| Crystal | Symmetry | Case | Method | Remark | Result | measured |
|---|---|---|---|---|---|---|
| Cd4 Hg2 S1 Te5 | No. 156 | - | MACE-MPA-0 (machine-learned potential) | without LO-TO splitting | highest zone-center phonon 237 cm⁻¹ | - |
| Al1 N2 Y1 | No. 5 | - | rSCAN | - | electron effective mass 0.67 electron masses | - |
| ordered MgS₀.₅Se₀.₅ | No. 115 | +2% biaxial strain parallel to (001), zero out-of-plane strain | PBEsol | - | computed smallest direct gap 2.580 eV | - |
| lanthanum aluminum oxide | No. 74 | - | PBE | doubtful: the cell is unstable against strain in DFT | bulk modulus 181 GPa | LaAlO3 (rhombohedral perovskite, R-3c): bulk modulus 177 GPa (XRD) |
| SnGe3TeSe3 | Pm | - | optB86b-vdW | - | hole mass (harmonic mean over directions) 0.385 m_e | - |
| C3 Ge2 Hf1 Si4 | No. 156 | - | PBEsol | - | density of states within about 0.2 eV of the Fermi level 0.245 states/eV per atom | - |
| vacancy-ordered double perovskite cesium hexachlorotellurate | No. 225 | (001) plane strained biaxially by +1% | PBEsol | - | energy relative to the unstrained cell 0.343 meV/atom; mean in-plane stress, positive in tension 0.169 GPa | - |
| Al2 Ga2 N3 P1 | No. 156 | - | PBE | - | formation energy -0.65 eV per atom | - |
| Mo3 Re1 S4 Se4 | No. 156 | 4 GPa | LDA | - | density of states within about 0.4 eV of the Fermi level 0.234 states/eV per atom; largest spin moment on one atom 0.001 μB | - |
| Fe2 Ni1 Pt1 | No. 65 | (010) plane strained biaxially by -3% | PBEsol | - | computed band gap 0.00 eV | - |
| Ag1 Rb2 S4 Ta1 | No. 70 | - | PBE | - | formation energy -1.07 eV per atom | - |
| Mo3 Se4 Te4 V1 | No. 8 | - | vdW-DF-C09 | doubtful: it includes the strain energy of another functional's geometry | formation energy -0.46 eV per atom | - |